First-principles data

rev-vdW-DF2 gives an isolated sheet of MoTe₂ (2L, θ = 180°, Te-over-hollow registry) a CBM depth below vacuum of 4.0 eV.
In the lab, BPO4 (I-4) shows a density of 2.802 g/cm³ (high-cristobalite type, X-ray density) and a = 4.34, c = 6.65 Å (tetragonal, grown by chemical transport). DFT-PBEsol gives cristobalite-type BPO4 (I-4) a theoretical density of 2.738 g/cm3, a ⟨dNN⟩ of 1.478 Å, a cell parameter a of 4.385 Å, a c of 6.674 Å and an average distance from B to its 4 nearest neighbors of 1.466 Å.
DFT-PBEsol predicts that ZnHgHf2O6 (R32) (1 + 1 superlattice) has an atomic volume of 12 Å3/atom.
Experimentally, ZnS (P63mc) has a band gap of 3.85 eV (4H). PBE0 gives 4H-ZnS a calculated band gap of 4.0 eV.
rSCAN gives PtSTe (P3m1, No. 156) a DOS near EF (about ±0.4 eV) of 0.236 states/eV per atom.
DFT-PBE gives Ti2MoWCN (Pmm2) (2 + 2 superlattice) a DOS near EF (about ±0.4 eV) of 0.721 states/eV per atom.
DFT (LDA) predicts that TiWSe₄ (P6̄m2, No. 187) has a calculated band gap of 0.0 eV.
When Zr3Hg (Pm-3n) is measured, the volume is 21.48 Å³/atom (diffraction). DFT (LDA) gives A15 Zr₃Hg an atomic volume of 20 Å3/atom.
PW91 gives Zn₃S₂Se (R3, No. 146) (remark: doubtful: it includes the strain energy of another functional's geometry) an enthalpy of formation of -0.8 eV atom⁻¹.
rev-vdW-DF2 predicts that an isolated sheet of PbBr₂ (bilayer, parallel stacking, Br over Pb) has a calculated smallest direct gap of 2.751 eV.
MS2 predicts that TiWAlC (P6₃mc, No. 186) has a DOS near EF (about ±0.4 eV) of 0.403 states/eV per atom.
PBE+D3(BJ) predicts that an isolated sheet of WSeTe (bilayer, 180° twist, Te on top of Se) has a bilayer E_bind per unit area of 0.392 J/m2.
When CsPbBr3 (Pnma) is measured, the hole mass is 0.24 m_e (single crystal, angle-resolved photoelectron spectroscopy). DFT-r2SCAN predicts that cubic CsPbBr3 (Pm-3m) has a hole eff. mass (directional harmonic avg.) of 0.178 m_e.
SCAN predicts that TiHfCN (P4/mmm, No. 123) has a DOS near EF (about ±0.4 eV) of 0.296 states/eV per atom.
rev-vdW-DF2 predicts that an isolated sheet of CdBr₂ (bilayer, parallel stacking, Br over Cd) has a bilayer E_bind per unit area of 0.188 J/m2.
PBE+D3(BJ) predicts that an isolated sheet of ordered In₀.₅Ga₀.₅Se₀.₅Te₀.₅ (bilayer, parallel stacking, Se over Ga) (remark: doubtful) has a CBM depth below vacuum of 3.8 eV.
optB86b-vdW predicts that In₃Ga₃P₂As₂Sb₂ (Pmm2, No. 25) ((1+1) SL) has a calculated band gap of 0.0 eV.
DFT-PBE gives Li₂Mg₂BiAs (P2₁/m, No. 11) ((2+2) SL) (remark: doubtful: it includes the strain energy of another functional's geometry) an enthalpy of formation of -0.5 eV atom⁻¹.
DFT-PBEsol gives Pb4GeCSn2 (P-4m2) (2 + 2 superlattice) (remark: doubtful: differences from other cells or methods may come from unequal k-meshes, smearings or other settings) a cell parameter a of 4.235 Å, a c of 27.63 Å, an average distance from Ge to its 4 nearest neighbors of 2.711 Å and an average distance from C to its 4 nearest neighbors of 2.421 Å.
DFT-PBE gives ordered MnCoSb₀.₅As₀.₅ (P4̄m2, No. 115) ((1+1) SL) a DOS near EF (about ±0.4 eV) of 0.583 states/eV per atom, a spin polarization near the Fermi level of 80.94 % and a maximum spin magnetic moment on a single atom of 3.291 μ_B.
PBE+SOC gives a sheet of MoSeTe (two layers, turned 180°, Te over Mo) (remark: doubtful) a CBM depth below vacuum of 4.7 eV.
PET-OMAD-S (machine-learned potential) predicts that TaAsP (P4/mmm) (1 + 1 superlattice) has a GH of 98.26 GPa and a Hill-averaged Young's modulus of 244.8 GPa.
r2SCAN+rVV10 gives GeSiCSn (P3m1, No. 156) a calculated band gap of 0.0 eV.
PET-OMat-S (machine-learned potential) gives ordered Al₀.₅Ga₀.₅N (P3m1, No. 156) ((3+3) SL) an atomic volume of 11 Å3/atom.